| Formula | Symmetry | System | Method | Result | lab value |
|---|---|---|---|---|---|
| CaSc2S4 | Pnma | - | HSE06 | calculated E_gap 2.22 eV | - |
| Sc3BO6 | Pnma | (021) surface | r2SCAN+rVV10 | surface energy σ 1.58 J/m^2 | - |
| BiScO3 | C2/c | - | HSE06 | volume per atom 13.8 A^3/atom | BiScO3 (C2): volume = 13.73 Å³/atom (diffraction) |
| ScHf3Si4 | Pmm2 | - | r²SCAN | bulk modulus 146 GPa | - |
| rock-salt lanthanum antimonide | - | - | r2SCAN+rVV10 | theoretical density 6.21 g/cm³; energy above the convex hull of competing phases -270 meV per atom; cohesion energy 5.03 eV atom⁻¹; DOS at EF 0.07 per eV per atom | cohesive energy = 913 kJ/mol (heats of formation) |
| ordered Hf0.75Ti0.25N | R-3m | V_N⁰ | r²SCAN | vacancy-induced change in total magnetic moment 0.00 Bohr magnetons | - |
| V2SiO5 | P-1 | - | HSE06 | volume per atom 10.4 A^3/atom | - |
| In24CrAs7Te24 | Cm | - | r2SCAN+rVV10 | theoretical density 5.72 g/cm³; energy above the convex hull of competing phases 73 meV per atom; cohesion energy 3.00 eV atom⁻¹; DOS at EF 0.00 per eV per atom | - |
| Sc4InN3 | P63/mmc | V_In⁰ | r²SCAN | vacancy-induced change in total magnetic moment 0.00 Bohr magnetons | - |
| Ti48AlC8O16 | P31m | no spin | r²SCAN | volume per atom 12.4 A^3/atom | - |
| ordered ZnTe0.25Se0.75 | R3m | F_i | r²SCAN | single-atom fluorine binding energy in the host 2.04 eV; change in cell volume induced by one extra fluorine atom 3.7 Å3; net cell magnetic moment change ΔM for one added F atom 0.00 Bohr magnetons | - |
| CeZrIn6(112) | P4/mmm | - | PBEsol | work function Φ 3.96 eV | - |